compound  symmetry  case  theory  remark  result  experiment
Pd8Be7Al  Pm-3m  no spin  r²SCAN  -  volume 11.6 Å³ per atom  -
Ni5Zr  P6/mmm, #191  -  r²SCAN  -  mean energy of a set of vacancies 1.75 eV  -
Ba24CuHf5O36  P-1  -  r²SCAN0  the magnetic order is undecided  largest atomic moment 0.35 μB; magnetisation 0.01 T  -
Ge15Se2  P-3m1  -  r²SCAN+rVV10  -  formation energy -0.02 eV per atom  -
Zr5ZnSb2  I4/mcm  -  r²SCAN+rVV10  -  mean energy of a set of vacancies 2.03 eV  -
BiLiO3  C2/m, #12  -  HSE  -  calculated band gap 2.74 eV  BiLiO3 (Pccn): optical gap 1.8 eV (diffuse reflectance)
K2HgTe  P4/mmm  -  r²SCAN  -  magnetic moment 0.00 μB per atom  -
Be4TeS3  Pmn21, #31  -  r²SCAN  -  magnetic moment 0.00 μB per atom  -
SnAcGe  Cmmm, #65  -  r²SCAN  -  density 7.72 g/cm³; energy above competing phases 23 meV/atom; cohesive energy 4.22 eV/atom; states at Fermi level 0.66 per eV per atom  -
Be24C9N4  I4/m, #87  -  r²SCAN  -  volume 6.8 Å³ per atom  -
ZnHgTe2  I-42d, #122  -  HSE  -  calculated band gap 1.03 eV  -
1T-HfTe2  -  no spin  r²SCAN+rVV10  -  calculated band gap 0.00 eV  -
Ba32Ti7SiN32  P1  -  r²SCANh  -  density 5.71 g/cm³; energy above competing phases 52 meV/atom  -
molybdite (MoO3)  -  -  r²SCAN+rVV10  -  volume 12.4 Å³ per atom  volume 12.69 Å³/atom (diffraction)
SnNb2B3  Cmmm, #65  -  r²SCAN  -  volume 12.7 Å³ per atom  -
ZnS  Pa-3, #205  -  HSE  -  calculated least direct gap 2.35 eV  ZnS (cubic, F-43m): band gap 3.68 eV (298 K)
CaGdLuO4  Pnma  -  HSE  -  calculated band gap 4.95 eV  -
CaSr5Si2O10  P4/mcc, #124  -  HSE  -  calculated band gap 5.45 eV  -
AgMg2InO4  P-3m1  Cd on In's site  the study of a defect (r²SCAN, against HSE06's band edges)  -  defect's formation energy in mid-gap, under the growth that favours it 0.86 eV  -
Au4Cu5RbGe4  I4/mcm, #140  -  GGA-PBEsol  -  volume 16.5 Å³ per atom  -
Hf3La2Te2  I4/mmm, #139  -  r²SCAN  -  magnetic moment 0.00 μB per atom  -
Ge3Se5F2  I-4, #82  -  HSE06+D3  -  calculated least direct gap 2.41 eV; calculated band gap with spin-orbit coupling 2.27 eV; density 4.60 g/cm³; energy above competing phases 13 meV/atom  -
Rh2TmGe2  I4/mmm, #139  -  r²SCAN  -  bulk modulus 152 GPa  -
TaNiNdCaO6  P21, #4  -  r²SCAN+U  4f moments left out  largest atomic moment 1.71 μB; magnetisation 0.00 T; lead of parallel spins over the best other order -5 meV per magnetic atom  -